{"compound": "SnGe9Si2", "space_group": "P-4m2", "method": "r²SCAN", "a [angstrom]": 4.033, "lattice constant c [angstrom]": 17.14, "ρ [g/cm3]": 4.935, "average distance from each atom to its closest neighbor [angstrom]": 2.457}
{"compound": "CO2-III", "space_group": "Cmce", "system": "+1.2% [100] uniaxial strain", "experimental value": "unstrained CO2 (solid, Pa-3): density = 1.627 g/cm³ (143 K)", "method": "HSE06+D3", "a [angstrom]": 5.649, "lattice parameter b [angstrom]": 4.957, "lattice constant c [angstrom]": 6.540, "ρ [g/cm3]": 1.596, "average distance from each atom to its closest neighbor [angstrom]": 1.162, "smallest first-neighbour distance of carbon [angstrom]": 1.162}
{"compound": "AgInS2", "space_group": "Pmn21", "experimental value": "AgInS2 (chalcopyrite, I-42d): density = 5 g/cm³ (X-ray)", "method": "r²SCAN", "a [angstrom]": 4.140, "lattice parameter b [angstrom]": 8.315, "lattice constant c [angstrom]": 5.794, "ρ [g/cm3]": 4.775, "average distance from each atom to its closest neighbor [angstrom]": 2.448}
{"compound": "CV2", "space_group": "P-3m1", "system": "+2% equibiaxial strain in (11-20)", "experimental value": "unstrained CV2 (Mo2C type, P-3m1): a = 2.9, c = 4.587 Å, density = 5.75 g/cm³ (x-ray)", "method": "r²SCAN", "a [angstrom]": 2.913, "lattice constant c [angstrom]": 4.591, "ρ [g/cm3]": 5.691, "average distance from each atom to its closest neighbor [angstrom]": 2.020, "smallest first-neighbour distance of carbon [angstrom]": 2.020, "d_max from C to its first coordination shell [angstrom]": 2.050}
{"compound": "FeSnPb", "space_group": "Ima2", "system": "FM state", "method": "r²SCAN", "a [angstrom]": 5.421, "lattice parameter b [angstrom]": 6.905, "lattice constant c [angstrom]": 6.886, "ρ [g/cm3]": 9.837, "average distance from each atom to its closest neighbor [angstrom]": 2.833}
{"compound": "NaCuMnSe2", "space_group": "Cm", "system": "-1.6% equibiaxial strain in (001)", "method": "r²SCAN", "a [angstrom]": 6.971, "lattice parameter b [angstrom]": 4.027, "lattice constant c [angstrom]": 7.238, "ρ [g/cm3]": 4.894, "average distance from each atom to its closest neighbor [angstrom]": 2.563, "smallest first-neighbour distance of copper [angstrom]": 2.450}
{"compound": "K2TaBr6", "space_group": "Fm-3m", "method": "r²SCAN", "a [angstrom]": 10.47, "ρ [g/cm3]": 4.269, "average distance from each atom to its closest neighbor [angstrom]": 2.814}
{"compound": "chalcopyrite ZnSnAs2", "experimental value": "a = 5.851, c = 11.704 Å (chalcopyrite, 298 K), density = 5.53 g/cm³ (298 K, pycnometry)", "method": "HSE06", "a [angstrom]": 5.880, "lattice constant c [angstrom]": 11.78, "ρ [g/cm3]": 5.445, "average distance from each atom to its closest neighbor [angstrom]": 2.516, "smallest first-neighbour distance of zinc [angstrom]": 2.483, "d_max from Zn to its first coordination shell [angstrom]": 2.483}
{"compound": "TaMoN2", "space_group": "Pmm2", "system": "Pmm2 ordering, 17% unlike pairs", "method": "r²SCAN", "a [angstrom]": 2.864, "lattice parameter b [angstrom]": 2.897, "lattice constant c [angstrom]": 15.08, "ρ [g/cm3]": 12.14, "average distance from each atom to its closest neighbor [angstrom]": 2.191}
{"compound": "CuAgSbO3", "space_group": "Pc", "system": "at 10 GPa", "method": "HSE06", "a [angstrom]": 5.985, "lattice parameter b [angstrom]": 5.564, "lattice constant c [angstrom]": 10.21, "ρ [g/cm3]": 7.731, "average distance from each atom to its closest neighbor [angstrom]": 1.976, "smallest first-neighbour distance of antimony [angstrom]": 1.909}
{"compound": "Ti6MnCo", "space_group": "I4/mmm", "system": "P = 6 GPa", "method": "r²SCAN", "a [angstrom]": 4.165, "lattice constant c [angstrom]": 13.32, "ρ [g/cm3]": 5.766, "average distance from each atom to its closest neighbor [angstrom]": 2.598, "smallest first-neighbour distance of manganese [angstrom]": 2.538, "d_max from Mn to its first coordination shell [angstrom]": 2.538}
{"compound": "C8H6I4", "space_group": "P-1", "system": "P = 3 GPa", "method": "r2SCAN+D3(BJ)", "a [angstrom]": 4.118, "lattice parameter b [angstrom]": 7.409, "lattice constant c [angstrom]": 8.906, "ρ [g/cm3]": 3.923, "average distance from each atom to its closest neighbor [angstrom]": 1.385, "smallest first-neighbour distance of hydrogen [angstrom]": 1.081}
{"compound": "B4PAsSb2", "space_group": "Amm2", "system": "at 1 GPa", "method": "r²SCAN", "a [angstrom]": 3.489, "lattice parameter b [angstrom]": 6.978, "lattice constant c [angstrom]": 9.955, "ρ [g/cm3]": 5.381, "average distance from each atom to its closest neighbor [angstrom]": 2.082, "⟨dNN⟩ (B site, 4-fold coordination) [angstrom]": 2.146}
{"compound": "AsOF", "space_group": "P21", "method": "rVV10", "a [angstrom]": 4.000, "lattice parameter b [angstrom]": 4.503, "lattice constant c [angstrom]": 5.542, "ρ [g/cm3]": 3.675, "average distance from each atom to its closest neighbor [angstrom]": 1.823, "conventional unit-cell parameter β [deg]": 95.64}
{"compound": "HfFeAl5", "space_group": "P4/mmm", "system": "-3.6% equibiaxial strain in (110)", "method": "r²SCAN", "a [angstrom]": 4.070, "lattice constant c [angstrom]": 6.410, "ρ [g/cm3]": 5.787, "average distance from each atom to its closest neighbor [angstrom]": 2.500, "smallest first-neighbour distance of aluminum [angstrom]": 2.387, "d_max from Al to its first coordination shell [angstrom]": 2.971}
{"compound": "C5BCl2MnO5", "space_group": "Fdd2", "system": "at 2 GPa", "experimental value": "C5BCl2MnO5 (Fdd2): a = 6.776, b = 23.778, c = 12.024 Å (173 K, diffraction, on the paper's own axes)", "method": "HSE06+D3", "a [angstrom]": 6.424, "lattice parameter b [angstrom]": 22.88, "lattice constant c [angstrom]": 11.60, "ρ [g/cm3]": 2.156, "average distance from each atom to its closest neighbor [angstrom]": 1.321, "smallest first-neighbour distance of oxygen [angstrom]": 1.140}